Computed values

crystal & symmetry & system & measured & theory & remark & result \\
\hline
Co$_{2}$GeLa$_{2}$P$_{2}$Si & P2$_{1}$/m & ISPIN = 1 & - & PBEsol & - & volume 18.6 Å³/atom \\
Cu$_{2}$HgS$_{3}$SeSi & Cm & - & - & MACE-MPA-0 (machine-learned potential) & - & lowest optical phonon at the zone centre (negative if imaginary) 33.35 cm⁻¹ \\
I$_{3}$OP & Pmn2$_{1}$ & +1% uniaxial strain parallel to [001] & - & HSE06+D3 & - & energy relative to the unstrained cell 0.259 meV/atom; uniaxial stress, positive in tension 0.061 GPa \\
Ni2GeS4 & Fd-3m & - & - & HSE06 & doubtful: the run may have ended in a false, metastable or unconverged electronic or spin state & computed band gap 0.00 eV \\
Ba2Cu2BiAs & P-6m2 & at 0.5 GPa & - & LDA & - & density of states within about 0.4 eV of the Fermi level 0.237 states/eV per atom \\
Sr2CaSe3 & Cmcm & +2.25% shear strain between [001] and [010] & - & SevenNet-0+D3(BJ) (machine-learned potential) & - & energy relative to the unstrained cell 1.067 meV/atom; shear stress 0.528 GPa \\
GaMn$_{2}$O$_{6}$V & R3 & +1.6% (0001) biaxial strain, out-of-plane dimension fixed & - & MACE-MPA-0 (machine-learned potential) & - & energy relative to the unstrained cell 6.076 meV/atom; mean in-plane stress, positive in tension 5.362 GPa \\
BaHISe & P6$_{3}$mc & - & - & LAK & - & energy of formation -1.44 eV/atom \\
Fe3Co4Mn3 & P3m1 & - & - & HSEsol & - & density of states within about 0.2 eV of the Fermi level 0.314 states/eV per atom; spin polarisation near the Fermi level -23.92 %; largest spin moment on one atom 3.919 μB \\
ClFH$_{4}$Rb$_{6}$ & C2/m & - & - & r2SCAN & - & volume 27.8 Å³/atom \\
Au$_{2}$S$_{2}$SeSn & Cmc2$_{1}$ & - & - & PBEsol & doubtful & mean electron mass 0.33 m_e \\
Li$_{2}$O$_{7}$Si$_{3}$ & Pbcm & - & volume 11.95 Å³/atom (298 K, diffraction) & rigid-ion Morse (force field) & - & volume 12.2 Å³/atom \\